DFT results

With HSE, we obtain for Sc2Te3 (space group R-3c) a calculated least direct gap of 1.10 eV, a calculated band gap with spin-orbit coupling of 0.70 eV and a calculated least direct gap with spin-orbit coupling of 0.82 eV. With HSE, we obtain for C22H18O8 (space group P-1) a calculated least direct gap of 3.57 eV and a calculated band gap with spin-orbit coupling of 3.57 eV. With r²SCAN, we obtain for NaAg2(HF2)F2 (space group Fmm2) a calculated least direct gap of 2.05 eV. With HSE, we obtain for SrHgTc2O8 (space group P-3m1) a calculated least direct gap of 2.37 eV, a calculated band gap with spin-orbit coupling of 2.38 eV and a calculated least direct gap with spin-orbit coupling of 2.38 eV. Calculations on Ba2GaNpO6 (space group Fm-3m) with HSE yield a calculated least direct gap of 2.86 eV. With HSE, we obtain for Y3NS3 (space group P21/c) a calculated least direct gap of 3.26 eV and a calculated band gap with spin-orbit coupling of 3.19 eV. With HSE, we obtain for Sr2CaNbO6 (space group P21/c) a calculated least direct gap of 0.40 eV. With HSE, we obtain for La2CuSbS5 (space group Cmc21) a calculated least direct gap of 1.23 eV, a calculated band gap with spin-orbit coupling of 1.06 eV and a calculated least direct gap with spin-orbit coupling of 1.20 eV. When La2CuSbS5 (Ima2) is measured, the band gap is 2.06 eV.